DFT results

| formula | symmetry | case | method | remark | result | experiment |
|---|---|---|---|---|---|---|
| ordered GaAs0.8Sb0.2 | #44 | (010) surface, film 10.2 angstroms in thickness | HSE06@PBE | - | calculated band gap 0.86 eV | - |
| M'-YTaO4 | #13 | Hf atom occupying a Ta lattice site (Hf_Ta), 1/4 substitution | GGA-PBEsol | doubtful | substitution energy 0.95 eV | - |
| P-AuBr | - | Cd atom occupying an Au lattice site (Cd_Au), +1.2% equibiaxial strain parallel to (001), Cd doping level 6.25% | PBE+D3 | - | calculated widest gap near the Fermi level 0.774 eV; calculated gap between filled and empty levels 0.000 eV | - |
| Sb4Se3Te3 | C2/m | sheet, 1 layer | PBE+D3(BJ) | - | electron affinity 4.47 eV | - |
| BaAgAs | P63/mmc | (11-20) surface, 9.0 Å film | r²SCAN | - | surface energy 0.77 J/m2 | - |
| HfGeSi4N8 | I-4 | neutral O interstitial, 28-atom cell | HSE06@PBE | - | calculated widest gap near the Fermi level 3.966 eV; calculated gap between filled and empty levels 3.966 eV | - |
| LaGa2 | P6/mmm | - | PET-OMAD-S (machine-learned potential) | - | formation energy -0.64 eV/atom | formation enthalpy = -207.6 kJ/mol (298 K, direct synthesis calorimetry) |
| CuH2 | #136 | - | DFT-LDA | - | formation energy 0.13 eV/atom | - |